ScNaTe2 (R3m) by r2SCAN meta-GGA -> volume 32 Å³/atom
magnesium tin oxide (MgSnO₃) (P2₁/m), -0.8% uniaxial strain along [010] by DFT (PBEsol) -> volume 13 Å³/atom
Mg3ZnO4 (R-3m) by PET-OMAD-S (machine-learned potential) -> volume 9 Å³/atom
LaHgPO (P4/nmm) by MACE-MPA-0 (machine-learned potential) -> volume 20 Å³/atom
Ta-Cr-Ir compound Ta₂CrIr (P4/mmm) by DFT-LDA -> volume 15 Å³/atom
cesium bismuth fluoride (CsBi₂F₇) (Cmmm) by AM05 -> volume 20 Å³/atom
Cs₃Sc₂AlSb₃H₃ (R3) by PET-MAD-S 1.6+D3(BJ) (machine-learned potential) -> volume 31 Å³/atom
ScInS2 (R3m) by DFT (PBEsol) -> volume 22 Å³/atom
Ta-Mo compound Ta₃Mo (Cmcm) by MACE-MPA-0 (machine-learned potential) -> volume 18 Å³/atom
Y-Ir-Ga compound Y₂Ir₂Ga (Immm) by vdW-DF3-opt1 -> volume 20 Å³/atom
Hf-In-Sn compound HfInSn (Cmcm) by r2SCAN+SOC -> volume 22 Å³/atom
α-SnS, -3.6% biaxial strain in the (010) plane by r2SCAN meta-GGA -> volume 24 Å³/atom [experiment: unstrained SnS (Pnma): volume = 24.31 Å³/atom (diffraction)]